Task: estimate the PET-OMat-S (machine-learned potential) result for In3GaP4 in #215.
Answer: K0 63 GPa

Measurements on Ta (Im-3m) find a bulk modulus of 190 GPa (adiabatic).
Q: What does PBE give for body-centered cubic Ta?
A: The K0 is 198 GPa.

Task: estimate the GFN1-xTB (tight binding) result for TaW2MoS8 in #25.
Answer: K0 61 GPa

Task: estimate the PET-OMat-S (machine-learned potential) result for Fe2PI in #187.
Answer: K0 54 GPa

Task: estimate the PET-OMat-S (machine-learned potential) result for Ni3AuCu2Sn2 in #6.
Answer: K0 135 GPa

Q: What does PBE give for Mg3GaAs in #221?
A: The K0 is 33 GPa.

Task: estimate the PET-OMAD-S (machine-learned potential) result for Ge3S2Se in P-3m1.
Answer: K0 69 GPa

In the lab, unstrained SnSe (alpha-SnSe, GeS type, orthorhombic Pnma) shows a bulk modulus of 31.1 GPa (synchrotron powder XRD in DAC).
Task: estimate the LDA result for SnSe in #225 (lattice fixed to that of GeSe).
Answer: K0 128 GPa

Q: What does PBE give for Al3RhN in #221?
A: The K0 is 163 GPa.

Q: What does PET-MAD-S 1.6 (machine-learned potential) give for TiSn2N4 in #122?
A: The K0 is 141 GPa.

Task: estimate the PBEsol result for Y2HfGeO7 in #8.
Answer: K0 113 GPa

Task: estimate the PBE result for KSn2AsBr2 in #187.
Answer: K0 28 GPa

Measurements on Bi (R-3m) find a bulk modulus of 31.5 GPa (300 K).
Task: estimate the SCAN result for simple cubic Bi.
Answer: K0 55 GPa

Q: What does MACE-MPA-0 (machine-learned potential) give for In3Au5S4 in C2/m (remark: doubtful: it relaxed to a cell whose proportions differ from the given one's by over 8%)?
A: The K0 is 27 GPa.

Task: estimate the revPBE+D3(BJ) result for In2AlSb3 in P3m1.
Answer: K0 48 GPa

Task: estimate the MACE-MPA-0 (machine-learned potential) result for SrSn2Si2 in #164.
Answer: K0 43 GPa

Q: What does PBE give for Zn2STe in #156?
A: The K0 is 46 GPa.

Task: estimate the PET-MAD-S 1.6+D3(BJ) (machine-learned potential) result for Ca2Mg4SbBi3 in #8.
Answer: K0 37 GPa

Task: estimate the MACE-MPA-0 (machine-learned potential) result for MnFe5Ni6 in #123.
Answer: K0 161 GPa

Q: What does PBEsol give for B2 HfRu in Pm-3m?
A: The K0 is 215 GPa.

Q: What does MEAM (force field) give for MnFeNi2 in #47?
A: The K0 is 173 GPa.

Q: What does MACE-MPA-0 (machine-learned potential) give for CaLa2TiO6 in #14?
A: The K0 is 139 GPa.

Task: estimate the SevenNet-0 (machine-learned potential) result for MgAlCH in #123 (remark: doubtful: it relaxed to a cell whose proportions differ from the given one's by over 8%).
Answer: K0 173 GPa

Task: estimate the PBE result for ScSnSe2I in #119.
Answer: K0 37 GPa